According to G₀W₀@r2SCAN, plus r2SCAN's shift by spin-orbit coupling, chalcopyrite AgAlSe2 (I-42d) (on the r2SCAN structure) has a theoretical band gap of 2.57 eV. When it is measured, the band gap is 2.55 eV.

According to G₀W₀@r2SCAN, plus r2SCAN's shift by spin-orbit coupling, monoclinic GeIn2Li2S6 (#9) (on the r2SCAN structure) has a theoretical band gap of 3.77 eV. In experiments on GeIn2Li2S6 (Cc), the optical gap is 3.45 eV (at an unstated temperature).

At the PBE0 level, orthorhombic GeMg2Se4 (#62) shows a theoretical band gap of 3.16 eV. In experiments on it, the band gap is 2.02 eV (orthorhombic, single crystal).

According to HISS, tetragonal Ag2Cs2S4Ti (#132) (on the r2SCAN+rVV10 structure) has a theoretical band gap of 2.66 eV. When it is measured, the optical gap is 2.44 eV (at an unstated temperature, from optical measurements).

According to r2SCANh, beta-cadmium tellurite (on the r2SCAN structure) has a theoretical band gap of 3.76 eV. Experimentally, CdTeO3 (phase not stated) has a band gap of 3.9 eV (direct).

At the G₀W₀@HSE06 level, orthorhombic Bi2O5Sr2 (#62) (on the r2SCAN structure) shows a theoretical band gap of 4.24 eV.

According to r2SCANh, orthorhombic BrCsI2Pb (#62) has a theoretical band gap of 2.62 eV.

At the G₀W₀@r2SCAN level, beta-germanium disulfide (#14) (on the r2SCAN+rVV10 structure) shows a theoretical band gap of 4.10 eV. Measurements on GeS2 (amorphous) find an optical gap of 3.2 eV (298 K, approximate).

According to HSE06+D3, pyrochlore lanthanum hafnate has a theoretical band gap of 5.95 eV. Measurements on La2Hf2O7 (Fd-3m) find a band gap of 5.6 eV (film, photoconductivity).

According to SCAN, rhombohedral CsO8Te3Y (#148) has a theoretical band gap of 3.75 eV.

At the r2SCAN, corrected for spin-orbit coupling level, CsYHgSe3 (Cmcm) shows a theoretical band gap of 1.77 eV. In experiments on it, the band gap is 2.54 eV (single crystal, (001) face, single-crystal optical absorption).

At the an optimally tuned hybrid with spin-orbit coupling level, cesium silver indium chloride double perovskite (on the r2SCAN+rVV10 structure) shows a theoretical band gap of 3.97 eV.

At the B3LYP level, cubic strontium fluoride (#225) shows a theoretical band gap of 9.07 eV.

According to B3LYP, 2-manganese tetraphosphide (on the r2SCAN structure) has a theoretical band gap of 1.93 eV. Experimentally, MnP4 (monoclinic 8-layer (8L), C2/c) has a band gap of 0.28 eV (single crystal, thermal gap, twice the resistivity activation energy, resistivity vs temperature).

At the G₀W₀@HSE06 level, monoclinic BiGeRbS4 (#14) (on the r2SCAN+rVV10 structure) shows a theoretical band gap of 3.13 eV. In experiments on BiGeRbS4 (monoclinic), the band gap is 2.23 eV.

At the r2SCANh level, rhombohedral NaLuS2 (sodium lutetium sulfide) (#166) (on the r2SCAN structure) shows a theoretical band gap of 3.30 eV.